Experimentally, undoped LiCl (rock-salt, Fm-3m) has a band gap of 9.5 eV (approximate). Neutral H<sub>i</sub> in lithium chloride (LiCl) in P6<sub>3</sub>/mmc (48-atom cell) was studied in WC, where its computed largest energy gap near the Fermi level equals 2.452 eV and its computed energy gap between occupied and unoccupied states equals 1.819 eV.
Within WC, In5Al3P5As3 in P3m1 is found to have a computed largest energy gap near the Fermi level of 0.573 eV and a computed energy gap between occupied and unoccupied states of 0.573 eV.
Within DFT-HSE06, Ag<sub>2</sub>In<sub>2</sub>GeO<sub>6</sub> in C2/m is found to have a computed largest energy gap near the Fermi level of 1.960 eV and a computed energy gap between occupied and unoccupied states of 1.960 eV.
In the lab, CdS0.6Te0.4 (alloy) shows an optical gap of 1.54 eV (film, direct allowed transition, Tauc plot). Sb<sub>Te</sub> in Cd<sub>5</sub>S<sub>3</sub>Te<sub>2</sub> in Cm (1 in 6) was studied in DFT-HSE06 (remark: doubtful: a missing or small moment may come from starting with too little spin, or none), where its computed largest energy gap near the Fermi level equals 0.432 eV, its computed energy gap between occupied and unoccupied states equals 0.000 eV, its net spin magnetisation per cell equals 0.000 μB and its largest local magnetic moment (spin contribution) equals 0.000 μB.
Br<sub>I</sub> (site 3 of 3) in niobium oxide triiodide (NbOI<sub>3</sub>) in C2 (16.7% Br) was studied in mBEEF, where its computed largest energy gap near the Fermi level equals 1.131 eV and its computed energy gap between occupied and unoccupied states equals 1.131 eV.
Ir<sub>Al</sub> (next to 1 N) in Al<sub>6</sub>C<sub>3</sub>N<sub>2</sub> in R-3m (1 in 24) was studied in DFT-PBEsol (remark: doubtful), where its computed largest energy gap near the Fermi level equals 1.268 eV.
In the lab, undoped MgSe (zinc blende, F-43m) shows a band gap of 4.05 eV (300 K). Si substituting for Se in rock-salt MgSe in Fm-3m (1 in 27) was studied in DFT-HSE06 (remark: doubtful), where its computed largest energy gap near the Fermi level equals 0.478 eV and its computed energy gap between occupied and unoccupied states equals 0.478 eV.
Within DFT-PBEsol, C<sub>O</sub> (4-fold site) in M'-gadolinium tantalate (1 in 16) is found to have a computed largest energy gap near the Fermi level of 1.736 eV and a computed energy gap between occupied and unoccupied states of 1.736 eV.
Within GW (G0W0 from r2SCAN), neutral Se<sub>Te</sub> in Al<sub>2</sub>TeSe<sub>4</sub> in I4/m (28-atom cell) is found to have a computed largest energy gap near the Fermi level of 2.451 eV and a computed energy gap between occupied and unoccupied states of 2.451 eV.
Experiment gives undoped CuGaO2 (R-3m) a band gap of 2.55 eV (powder, optical absorption). Within DFT-PBEsol, Bi<sub>Ga</sub> in delafossite copper gallium oxide (25% Bi) is found to have a computed largest energy gap near the Fermi level of 1.261 eV and a computed energy gap between occupied and unoccupied states of 1.261 eV.
Br<sub>Se</sub> in Ag<sub>2</sub>AlBSe<sub>4</sub> in I-4 (1 in 16) was studied in DFT-HSE06, where its computed largest energy gap near the Fermi level equals 1.128 eV, its computed energy gap between occupied and unoccupied states equals 0.619 eV, its net spin magnetisation per cell equals 1 μB and its largest local magnetic moment (spin contribution) equals 0.261 μB.
Cs<sub>K</sub> in K<sub>2</sub>Pt in Fm-3m (1 in 16) was studied in DFT-HSE06, where its computed largest energy gap near the Fermi level equals 2.137 eV and its computed energy gap between occupied and unoccupied states equals 2.137 eV.
Within HISS, Bi substituting for Si in Mg2SiTe4 in I-42m (1 in 8) is found to have a computed largest energy gap near the Fermi level of 1.333 eV, a computed energy gap between occupied and unoccupied states of 0.720 eV, a net spin magnetisation per cell of 1 μB and a largest local magnetic moment (spin contribution) of 0.151 μB.
Within DFT-HSE06, Ca<sub>K</sub> in K<sub>2</sub>MgSnTe<sub>4</sub> in I-42m (1 in 8) is found to have a computed largest energy gap near the Fermi level of 1.388 eV and a computed energy gap between occupied and unoccupied states of 0.000 eV.
Within DFT-HSE06, ScNbPt2Sn2 in Pmn21 is found to have a computed largest energy gap near the Fermi level of 0.908 eV and a computed energy gap between occupied and unoccupied states of 0.908 eV.
Within r2SCANh, Mg<sub>3</sub>ZnSi<sub>2</sub>O<sub>8</sub> in R-3m is found to have a computed largest energy gap near the Fermi level of 5.544 eV and a computed energy gap between occupied and unoccupied states of 5.544 eV.